CsCuZnTiSe4 (P2, monoclinic) by HSEsol, of the electrons alone, at long wavelengths → birefringence 0.354, refractive index 2.081
Rb3As4OCl6F7 (P1, triclinic) by HSE06, of the electrons alone, at long wavelengths → birefringence 0.233, refractive index 1.520
InGeP (Pmn21) by r²SCAN, of the electrons alone, at long wavelengths → birefringence 0.043, refractive index 3.490
La3ScAl2O9 (P-3c1, trigonal) by r²SCAN, of the electrons alone, at long wavelengths → birefringence 0.040, refractive index 2.126
Ba2SiO4 (P213) by r²SCAN0, of the electrons alone, at long wavelengths → birefringence 0.000, refractive index 1.644 [experiment: Ba2SiO4 (Pnma): refractive index = 1.81 (at 589 nm, least principal value, immersion)]
CsRb2Hf3Ge3TaO16 (Cmc21, orthorhombic) by r²SCANh, of the electrons alone, at long wavelengths → birefringence 0.012, refractive index 1.575
W4Se5S3 (R3m, rhombohedral) by r²SCAN, of the electrons alone, at long wavelengths → birefringence 1.296, refractive index 3.374
Sc3MoO6 (R-3, rhombohedral) by HSE06, on the structure from r²SCAN+U, of the electrons alone, at long wavelengths → birefringence 0.011, refractive index 2.087
InGeSiP (Pmc21, orthorhombic) by r²SCAN, of the electrons alone, at long wavelengths → birefringence 0.074, refractive index 3.442
LaAsS3 (Pna21) by r²SCANh, of the electrons alone, at long wavelengths → birefringence 0.081, refractive index 2.720
NaSrCdAlS4 (Pc, monoclinic) by r²SCAN, of the electrons alone, at long wavelengths → birefringence 0.105, refractive index 2.110
HoLuF6 (Fm-3m, cubic) by r²SCAN0, of the electrons alone, at long wavelengths → birefringence 0.000, refractive index 1.352
Lu2W3O12 (R-3c, rhombohedral) by r²SCAN, of the electrons alone, at long wavelengths → birefringence 0.028, refractive index 1.633
RbBaTiNbO6 (R3m, rhombohedral) by r²SCAN, of the electrons alone, at long wavelengths → birefringence 0.129, refractive index 2.234
Ga2AlV3O12 (C2/m, monoclinic) by r²SCAN+U, of the electrons alone, at long wavelengths → birefringence 0.317, refractive index 2.222
Lu2Ge2O7 (Fdd2, orthorhombic) by r²SCANh, of the electrons alone, at long wavelengths → birefringence 0.031, refractive index 1.809
Cs2Hf3O6(O2) (C2/m) by HSE06, of the electrons alone, at long wavelengths → birefringence 0.090, refractive index 1.745
IrB (F-43m, cubic) by HSE06+D3, of the electrons alone, at long wavelengths → birefringence 0.000, refractive index 6.431
CaScB3O7 (Cmm2) by r²SCAN, of the electrons alone, at long wavelengths → birefringence 0.068, refractive index 1.860
Au4SiO8 (P-4m2) by r²SCANh, of the electrons alone, at long wavelengths → birefringence 0.470, refractive index 2.316
Al2Ti3Si2O13 (P31m, trigonal) by r²SCAN, of the electrons alone, at long wavelengths → birefringence 0.264, refractive index 1.963
In2AlAs3 (I-4m2, tetragonal) by HSEsol, of the electrons alone, at long wavelengths → birefringence 0.017, refractive index 3.184
HfTiO4 (I41/amd, tetragonal) by r²SCAN, of the electrons alone, at long wavelengths → birefringence 0.177, refractive index 2.152 [experiment: HfTiO4 (orthorhombic, Pbcn): refractive index = 2.2 (film, at 550 nm, annealed, XPS Hf:Ti 0.38:0.62)]
Ca2SnC6O6N6 (R-3, rhombohedral) by r²SCANh, of the electrons alone, at long wavelengths → birefringence 0.315, refractive index 1.902